At the SCAN level, B20 GaPd shows a longitudinal speed of sound of 4.81 km/s, a transverse speed of sound of 2.46 km/s and a Debye temperature of 336 K. At the DFT-r2SCAN level, rhombohedral Fe₂LuO₄ [R3̄m] shows a longitudinal speed of sound of 6.01 km/s, a transverse speed of sound of 2.98 km/s and a Debye temperature of 434 K. At the DFT-PBEsol level, cubic copper [Fm3̄m] shows a longitudinal speed of sound of 5.17 km/s, a transverse speed of sound of 2.54 km/s and a Debye temperature of 371 K. When it is measured, the longitudinal speed of sound is 4700 m/s, or 4.7 km/s (typical value), the transverse speed of sound is 2.294 km/s (fcc, resonant ultrasound spectroscopy) and the Debye temperature is 345 K (0 K, from elastic constants). According to rVV10, Th3P4-type La₃Se₄ has a longitudinal speed of sound of 3.91 km/s, a transverse speed of sound of 1.91 km/s and a Debye temperature of 211 K. In experiments on it, the Debye temperature is 201 K (calorimetric, low-temperature heat capacity). According to BEEF-vdW, beta-brass (CuZn) has a longitudinal speed of sound of 4.30 km/s, a transverse speed of sound of 2.04 km/s and a Debye temperature of 262 K. Measurements on it find a Debye temperature of 249 K (β' (CsCl type), from Mössbauer recoilless fraction, about 49 at.% Zn, 67Zn Mössbauer recoilless fraction). According to rVV10, Tl-2212 (Tl-2212) has a longitudinal speed of sound of 4.64 km/s, a transverse speed of sound of 2.54 km/s and a Debye temperature of 339 K. As measured, Tl2Ba2CaCu2O8 (I4/mmm) has a Debye temperature of 250 K (calorimetric, low-temperature limit, approximate). According to r²SCAN+D3, hcp yttrium [P6₃/mmc] has a longitudinal speed of sound of 4.25 km/s, a transverse speed of sound of 2.55 km/s and a Debye temperature of 261 K. As measured, Y (P63/mmc) has a longitudinal speed of sound of 4.3 km/s, a transverse speed of sound of 2420 m/s (α) and a Debye temperature of 214 K (hexagonal). At the AM05 level, rhombohedral nickel orthotellurate [R3] shows a longitudinal speed of sound of 6.57 km/s, a transverse speed of sound of 3.35 km/s and a Debye temperature of 514 K. According to DFT (LDA), Ni3S2 [R32] has a longitudinal speed of sound of 6.31 km/s, a transverse speed of sound of 3.26 km/s and a Debye temperature of 468 K. At the vdW-DF-cx level, chalcopyrite copper iron sulfide shows a longitudinal speed of sound of 4.92 km/s, a transverse speed of sound of 2.14 km/s and a Debye temperature of 277 K. As measured, it has a longitudinal speed of sound of 4.72 km/s (tetragonal chalcopyrite, ceramic, 300 K, ultrasonic 5 MHz transducer), a transverse speed of sound of 2.536 km/s (tetragonal chalcopyrite, ceramic, 300 K, ultrasonic 5 MHz transducer) and a Debye temperature of 319 K (tetragonal chalcopyrite, ceramic, 300 K, from elastic constants, derived from ultrasonic sound velocities). At the PBE+D3 level, cubic yttrium gallium garnet [Ia3̄d] shows a longitudinal speed of sound of 6.89 km/s, a transverse speed of sound of 3.79 km/s and a Debye temperature of 554 K. Measurements on it find a Debye temperature of 585 K (garnet, from elastic constants). According to DFT (LDA), cubic Ni₂SnZr [Fm3̄m] has a longitudinal speed of sound of 5.21 km/s, a transverse speed of sound of 2.43 km/s and a Debye temperature of 328 K. Experimentally, Ni2SnZr (Fm-3m) has a Debye temperature of 318 K (calorimetric, low-temperature specific heat). According to MS2, zinc-blende aluminum phosphide has a longitudinal speed of sound of 8.31 km/s, a transverse speed of sound of 4.74 km/s and a Debye temperature of 569 K. Experimentally, AlP (F-43m) has a Debye temperature of 687 K (300 K). According to r²SCAN+D3, rhombohedral PtTe [R3̄m] has a longitudinal speed of sound of 3.04 km/s, a transverse speed of sound of 1.58 km/s and a Debye temperature of 181 K. At the DFT-r2SCAN level, hexagonal AuEuSb [P6₃/mmc] shows a longitudinal speed of sound of 3.14 km/s, a transverse speed of sound of 1.74 km/s and a Debye temperature of 190 K. At the DFT-r2SCAN level, orthorhombic yttrium tritelluride [Cmcm] shows a longitudinal speed of sound of 3.14 km/s and a Debye temperature of 170 K. Experiment gives YTe3 (Cmcm) a Debye temperature of 183.8 K (single crystal, calorimetric, relaxation calorimetry). According to vdW-DF2, rock-salt sodium bromide has a longitudinal speed of sound of 3.50 km/s, a transverse speed of sound of 2.01 km/s and a Debye temperature of 219 K. In experiments on NaBr (Fm-3m), the longitudinal speed of sound is 3.28 km/s (at 298 K), the transverse speed of sound is 1.89 km/s (at 298 K) and the Debye temperature is 225 K (cubic, single crystal). At the SCAN level, hexagonal thallium [P6₃/mmc] shows a longitudinal speed of sound of 1.87 km/s, a transverse speed of sound of 0.664 km/s and a Debye temperature of 69.4 K. Experimentally, Tl (P63/mmc) has a longitudinal speed of sound of 1630 m/s (293 K), a transverse speed of sound of 480 m/s and a Debye temperature of 100 K (hexagonal, mean characteristic temperature). At the OFR2 level, V2C [Pbcn] shows a longitudinal speed of sound of 8.48 km/s, a transverse speed of sound of 4.58 km/s and a Debye temperature of 688 K. As measured, V2C (phase not stated) has a Debye temperature of 490 K (calorimetric, low-temperature specific heat). According to optB88-vdW, α-CsCl [Pm-3m] has a longitudinal speed of sound of 2.99 km/s, a transverse speed of sound of 1.72 km/s and a Debye temperature of 174 K. When CsCl (Pm-3m) is measured, the longitudinal speed of sound is 2.809 km/s (CsCl type, 298 K, Hill average from single-crystal constants, ultrasonic pulse), the transverse speed of sound is 1.585 km/s (CsCl structure, polycrystal, derived from elastic constants and density, VRH average) and the Debye temperature is 174 K (CsCl type, calorimetric). At the revPBE level, zinc-blende ZnS [F4̄3m] shows a longitudinal speed of sound of 5.23 km/s, a transverse speed of sound of 2.88 km/s and a Debye temperature of 344 K. In the lab, ZnS (F-43m) shows a longitudinal speed of sound of 5.51 km/s (β), a transverse speed of sound of 2.776 km/s (295 K, Voigt-Reuss-Hill average of measured elastic constants) and a Debye temperature of 350 K (zinc blende, from elastic constants). According to vdW-DF2, bcc iron has a longitudinal speed of sound of 5.66 km/s, a transverse speed of sound of 2.87 km/s and a Debye temperature of 417 K. In the lab, it shows a longitudinal speed of sound of 5950 m/s (298 K, electrolytic iron), a transverse speed of sound of 3.24 km/s (polycrystal, 295 K) and a Debye temperature of 470 K (α (bcc), ferromagnetic). According to OFR2, cubic aluminum antimonide [F4̄3m] has a longitudinal speed of sound of 4.79 km/s, a transverse speed of sound of 2.69 km/s and a Debye temperature of 288 K. As measured, AlSb (F-43m) has a longitudinal speed of sound of 4.91 km/s, a transverse speed of sound of 2.84 km/s and a Debye temperature of 292 K (zincblende, 300 K). According to revPBE, pyrite-type platinum diantimonide [Pa3̄] has a longitudinal speed of sound of 4.09 km/s, a transverse speed of sound of 2.29 km/s and a Debye temperature of 262 K. Experimentally, it has a Debye temperature of 330 K (pyrite, single crystal, 0 K, calorimetric, approximate).